Simulation summary

crystal & space group & case & functional & remark & result & experiment \\
\hline
TaNbMo$_{2}$S$_{8}$ (tantalum niobium molybdenum sulfide) & No. 6 & -2.4% [010] uniaxial strain & GFN1-xTB (tight binding) & - & electronic density of states near the Fermi level (within about 0.4 eV) 0.552 states/eV per atom; strain energy 4.412 meV/atom; σ$_{uniaxial}$ (tensile > 0) -3.957 GPa & - \\
ordered Ge$_{0.25}$Si$_{0.75}$O$_{2}$ & No. 143 & at 1.5 GPa & r2SCAN & - & hole eff. mass (directional harmonic avg.) 1.915 m_e & - \\
HfSiC2 & P63mc & -1.6% biaxial strain in the (0001) plane & PBEsol & - & calculated energy band gap 0.7 eV & - \\
ordered SnS$_{0.2}$Te$_{0.8}$ & No. 139 & - & PBE & - & theoretical density 6.007 g/cm^3; average nearest-neighbour interatomic distance 3.066 Å; lattice parameter a 4.466 Å; unit-cell parameter c 31.49 Å; average of the 6 shortest interatomic distances from the Sn site 3.159 Å & - \\
In$_{2}$NAs & No. 156 & - & vdW-DF & doubtful & average v$_{F}$ 3.180 10⁵ m/s & - \\
ordered Hf$_{0.25}$Zr$_{0.75}$S$_{2}$ & No. 111 & - & PBE & - & theoretical density 4.748 g/cm^3; average nearest-neighbour interatomic distance 2.542 Å; lattice parameter a 6.278 Å; unit-cell parameter c 6.288 Å; average of the 2 shortest interatomic distances from the S site 2.617 Å & - \\
CoZnO$_{2}$ (cobalt zinc oxide) & No. 156 & (0001)-plane biaxial strain: -1% & LDA & not the ground state & volume per atom 11 Å³/atom & - \\
CuAl$_{3}$ intermetallic & No. 12 & -1.2% [100] uniaxial strain & r2SCAN & - & volume per atom 15 Å³/atom & - \\
K$_{2}$O$_{6}$BrCl & No. 160 & +3.6% [1-100] uniaxial strain & PBEsol & - & average electron effective mass 1.00 m_e & - \\
In$_{2}$SbF & - & free-standing 2D crystal & HSE06 & doubtful & ionization potential 4.6 eV & - \\
NaGaSTe & R3m & - & PET-MAD-S 1.6+D3(BJ) (machine-learned potential) & - & lowest q = 0 optical phonon frequency ν$_{opt}$ (minus sign if imaginary) 58.64 cm-1 & - \\
cubic SrSnO$_{3}$ & No. 221 & - & WC & - & volume per atom 13 Å³/atom & SrSnO3 (Pnma): volume = 13.07 Å³/atom (diffraction) \\
Ag5CuSn2 & Pmm2 & +1.5% uniaxial strain along [100] & SCAN & - & calculated energy band gap 0.0 eV & - \\
TaVN$_{2}$ (tantalum vanadium nitride) & No. 187 & - & SCAN & - & electronic density of states near the Fermi level (within about 0.2 eV) 0.064 states/eV per atom & - \\
HfVO$_{4}$ (hafnium vanadium oxide) & No. 109 & - & PBEsol & - & volume per atom 11 Å³/atom & - \\
NaLiB$_{2}$O$_{4}$ & No. 5 & - & LAK & - & hole eff. mass (directional harmonic avg.) 3.073 m_e & - \\
demicheleite-(Cl) (BiSCl) & No. 62 & +4.5% [001] uniaxial strain & PET-OMat-S+D3(BJ) (machine-learned potential) & - & volume per atom 26 Å³/atom & unstrained BiSCl (Pnma): volume = 25.79 Å³/atom (diffraction) \\
ZnS & P3m1 & - & PBE & - & calculated energy band gap 2.0 eV & ZnS (sphalerite, F-43m): band gap = 3.67 eV \\
Ba$_{2}$ZrTiO$_{6}$ (barium zirconium titanium oxide) & No. 225 & - & LDA & - & theoretical density 6.362 g/cm^3; average nearest-neighbour interatomic distance 2.158 Å; lattice parameter a 8.104 Å; average of the 8 shortest interatomic distances from the Ba site 2.866 Å & - \\
LiZn$_{2}$ intermetallic & No. 191 & - & PBE+D3(BJ) & without LO-TO splitting & maximum zone-center phonon frequency (no LO-TO splitting) 320 cm-1 & - \\
InAl3O6 & Pm & - & rSCAN & - & calculated lowest direct bandgap 2.419 eV & - \\
Cu$_{2}$In$_{3}$ intermetallic & No. 12 & - & LDA & - & electronic density of states near the Fermi level (within about 0.2 eV) 0.364 states/eV per atom & - \\
IrPd$_{3}$GeSi$_{3}$ & No. 6 & - & PBE & doubtful: it includes the strain energy of another functional's geometry & E$_{f}$ -0.5 eV atom⁻¹ & - \\
SrCd$_{2}$As$_{2}$ (strontium cadmium arsenide) & No. 164 & at the lattice parameters of SrCd$_{2}$P$_{2}$ & PBEsol & - & average nearest-neighbour interatomic distance 2.728 Å; average of the 7 shortest interatomic distances from the As site 2.838 Å & - \\